DFT results

perovskite rubidium manganese fluoride [Pm$\bar{3}$m, no. 221], -4.5% equibiaxial strain in (001), other strain components zero by GGA-PBEsol → calculated band gap 2.27 eV
LuScTa2O8 [P2], -2.25% biaxial strain in the (001) plane, other dimensions held by r2SCANh → calculated band gap 5.58 eV
Mn$_{2}$SrBaO$_{5}$ [Pmc2$_{1}$, no. 26], AFM stacking of FM (010) layers by GGA-PBEsol → calculated band gap 0.30 eV
ZrSn$_{2}$Se$_{6}$, nanosheet by HSE06@PBE → calculated band gap 1.16 eV
GaIn$_{3}$Te$_{2}$Se$_{2}$ [P3m1, no. 156], under biaxial strain of +0.8% in the (0001) plane by HSE06@PBE (remark: doubtful: the step to a band edge, which was taken from another method's bands, may not hold here) → calculated band gap 0.00 eV
Cr$_{2}$NaK$_{3}$O$_{8}$ [P$\bar{3}$m1, no. 164], under uniaxial strain of -2% in the [0001] direction by HSE → calculated band gap 4.26 eV
Ge$_{2}$Sc$_{2}$S$_{5}$, nanosheet by GGA-PBE → calculated band gap 1.06 eV
SbVCl$_{4}$I$_{4}$ [Pmmm, no. 47], +3% shear, axes [100] and [001] by DFT-LDA → calculated band gap 0.00 eV
TaWSe2S2 [P3m1] by r2SCAN+rVV10 → calculated band gap 0.00 eV
ZnSnCd$_{2}$O$_{4}$ [Amm2, no. 38], at 8 GPa by PBE+D3(BJ) (remark: doubtful) → calculated band gap 0.00 eV
ZnHgCdS$_{3}$ [P3m1, no. 156], under biaxial strain of -2.4% in the (0001) plane by PBE0 → calculated band gap 1.99 eV
ZrTa3Si4 [Pm] by optB86b-vdW → calculated band gap 0.00 eV
TiSi$_{6}$C$_{7}$ [R3m, no. 160], under biaxial strain of +1.5% in the (0001) plane by GGA-PBE → calculated band gap 1.00 eV
W$_{2}$SSe$_{2}$Te [P3m1, no. 156] by r²SCAN → calculated band gap 0.73 eV
Al$_{2}$SrSe$_{4}$ [Cccm, no. 66], keeping the SrGa$_{2}$Se$_{4}$ lattice by PBEsol+D3(BJ) → calculated band gap 2.85 eV
BiTe (bismuth monotelluride) [Fm$\bar{3}$m, no. 225], under biaxial strain of +1.5% in the (110) plane by DFT-LDA → calculated band gap 0.00 eV
WMoSe4 [P-6m2], -1.5% uniaxial strain along [0001] by PBE0@PBE → calculated band gap 1.76 eV; vs experiment: Mo0.5W0.5Se2 (monolayer, P63/mmc): optical gap 1.57 eV (monolayer, 300 K, photoluminescence)
NiCo$_{2}$Fe [P$\bar{6}$m2, no. 187] by WC → calculated band gap 0.00 eV
AlBNP [P$\bar{6}$m2, no. 187], under biaxial strain of -1% in the (0001) plane by PBE+D3(BJ) (remark: doubtful: the gap is so narrow that the bands may be crossed or inverted) → calculated band gap 0.12 eV
ZnSe [P6222] by SCAN → calculated band gap 1.18 eV; vs experiment: ZnSe (F-43m): band gap 2.7 eV (bulk)
Fe3Ni3P4Cl4 [Imm2] by GGA-PBE (remark: not the ground state) → calculated band gap 0.00 eV
Sn$_{2}$VS$_{6}$ [P$\bar{3}$m1, no. 164], under uniaxial strain of +3% in the [0001] direction by r2SCAN+rVV10 → calculated band gap 0.00 eV
CuAu-ordered InGaP2 [P-4m2], +1.5% uniaxial strain along [110] by HSE06@PBE → calculated band gap 1.67 eV; vs experiment: unstrained InGaP2 (phase not stated): band gap 1.8 eV
YAlO$_{3}$ (yttrium orthoaluminate) [R$\bar{3}$c, no. 167], under uniaxial strain of -3.6% in the [0001] direction by HSE06@PBE → calculated band gap 6.81 eV
3C-silicon carbide, under uniaxial strain of -1% in the [001] direction by GW (G₀W₀@LDA) → calculated band gap 2.13 eV; vs experiment: unstrained SiC (3C, F-43m): band gap 2.2 eV (bulk)
CuIn4AuSn4 [C2], +1.5% biaxial strain in the (001) plane, other dimensions held by PBE+D3 → calculated band gap 0.00 eV
Nb$_{3}$Ta [Pm$\bar{3}$n, no. 223] by TPSS → calculated band gap 0.00 eV
RuIrGeSi [P4mm] by r²SCAN → calculated band gap 0.00 eV
WMo3Se8 [Pmm2], +2.25% uniaxial strain along [100], other dimensions held by GFN1-xTB (tight binding) (remark: doubtful: it relaxed to a cell whose proportions differ from the given one's by over 8%) → calculated band gap 0.96 eV
Sn$_{2}$PbSrO$_{6}$ [P4/mmm, no. 123] by HSE03 → calculated band gap 2.41 eV
HfTi3Ge4Si4 [C2] by GGA-PBEsol → calculated band gap 0.00 eV
BiCl$_{3}$ (bismuth chloride), nanosheet, -1.2% equibiaxial in-plane strain by GGA-PBEsol → calculated band gap 3.42 eV